First-principles data

* La3CoSb in Pm-3m: r2SCAN-L volume 30 Å³/atom
* PbSi2CGe2 in P3m1: WC volume 21 Å³/atom
* Cu3TaS2Te2 in Cmm2, under uniaxial strain of +1.5% in the [010] direction: PET-MAD-S 1.6 (machine-learned potential) volume 24 Å³/atom
* Hf3W3Ge2Si in P-62m: MACE-MPA-0 (machine-learned potential) volume 17 Å³/atom
* Cu2GaBS4 in I-4, under uniaxial strain of +4.5% in the [100] direction: DFT (r2SCAN) volume 16 Å³/atom
* Zr2TaNbO8F2 in P2, ε_biax = +0.75% in the (001) plane: PET-OMAD-S (machine-learned potential) volume 13 Å³/atom
* Zr2Se in P63/mmc: DFT (r2SCAN) volume 22 Å³/atom [measured: Zr2Se (Pnnm): volume = 19.98 Å³/atom (diffraction)]
* Hf2GeS4Se2 in Cm, under uniaxial strain of -1.5% in the [010] direction: vdW-DF volume 25 Å³/atom
* MgSO4 in I-4: revTPSS volume 18 Å³/atom [measured: MgSO4 (Pnma): volume = 11.35 Å³/atom (diffraction)]
* La2Mn2O3S2 in I4/mmm: DFT (PBEsol) volume 16 Å³/atom
* HfSe3 in P2_1/m, under uniaxial strain of +1.5% in the [010] direction: optB88-vdW volume 25 Å³/atom
* cubic ReO3, under uniaxial strain of +1.5% in the [111] direction: DFT (r2SCAN) volume 13 Å³/atom [measured: unstrained ReO3 (Pm-3m): volume = 13.02 Å³/atom (diffraction)]
* MnFe2Pt in R-3m: MACE-MPA-0 (machine-learned potential) (remark: not the ground state) volume 13 Å³/atom
* Ti2Mo2C3 in C2/m: SG4 volume 11 Å³/atom
* BeCdSe2 in Cm, under 1.5 GPa: DFT (PBEsol) volume 21 Å³/atom
* Sc6InAgZn4 in I4/mmm: r2SCAN+SOC volume 19 Å³/atom
* KAgO2 in Pmmm: DFT (r2SCAN) volume 16 Å³/atom
* Y2VPt3 in R-3m: DFT (PBEsol) volume 18 Å³/atom
* Ag2CO3 in P21/m, -1.5% biaxial strain in the (010) plane: hybrid DFT (HSE06) (remark: doubtful: it relaxed to a cell whose proportions differ from the given one's by over 8%) volume 13 Å³/atom [measured: unstrained Ag2CO3 (P21/m): volume = 12.57 Å³/atom (diffraction)]
* Ni3PdAg in C2/c: hybrid DFT (HSE06) (remark: doubtful: the cell isn't fully relaxed) volume 14 Å³/atom
* Zn2Cd2Se2TeS in P1: DFT (r2SCAN) volume 26 Å³/atom
* Ba2SrLu4O9 in R3: MACE-MPA-0 (machine-learned potential) volume 16 Å³/atom
* Ni3SnN in Pm-3m, ε_biax = -1.5% in the (111) plane: LAK volume 12 Å³/atom
* CdHg3Bi4As4 in P3m1: DFT (r2SCAN) volume 28 Å³/atom
* Ta2GaSi in R3m: TM volume 17 Å³/atom
* Zr3Co4Ge4 in Immm: DFT (PBEsol) volume 15 Å³/atom
* RaSrSe2 in R-3m: DFT (r2SCAN) volume 35 Å³/atom
* Zn3HgSSeTe2 in Cm: DFT (PBEsol) volume 26 Å³/atom
* Ti2ZnSn in P4/mmm: DFT (r2SCAN) volume 17 Å³/atom
* SrZrO2Te in P4mm: DFT (PBEsol) volume 21 Å³/atom
* ZrMnZn4 in F-43m: hybrid DFT (HSE06) volume 16 Å³/atom
* Cs2LaBiS4 in P2/m: PET-OMat-S (machine-learned potential) volume 32 Å³/atom